DFT results

With PBEsol, we obtain for Mg3Zn3S2Se4 (Cm) (-1% uniaxial strain along [010]) (remark: without LO-TO splitting) a top optical phonon of 348 cm⁻¹. With PET-MAD-S 1.6 (machine-learned potential), we obtain for B₂NP (I-42d, tetragonal) a volume of 8.6 Å³ per atom. Calculations on HfZrSe2Te2 (P2/m) with HSE06+D3(BJ) yield an energy of formation of -1.27 eV per atom. Calculations on Zr2TaIr (P42/mmc) with r²SCAN+rVV10+SOC yield a calculated band gap of 0.00 eV. With r²SCAN+rVV10, we obtain for Hg₄Se₃Te (R-3m, rhombohedral) a volume of 24.2 Å³ per atom. In experiments on unstrained CuAlO2 (P63/mmc), the volume is 9.99 Å³/atom (diffraction). Calculations on 2H-copper aluminum dioxide (P6₃/mmc, hexagonal) ((11-20) plane strained biaxially by -1.2%) with WC yield a volume of 9.8 Å³ per atom. With RPA@r²SCAN, we obtain for CaSrSeTe (R3m) an energy of formation of -2.12 eV per atom. Calculations on Al2PSb (Pmc21) (-1% biaxial strain in the (001) plane) with PET-OMat-S+D3(BJ) (machine-learned potential) yield a mean lattice thermal conductivity at 300 K of 23.29 W/(m K) and a mean lattice thermal conductivity at 300 K with a single isotope of each element of 23.59 W/(m K).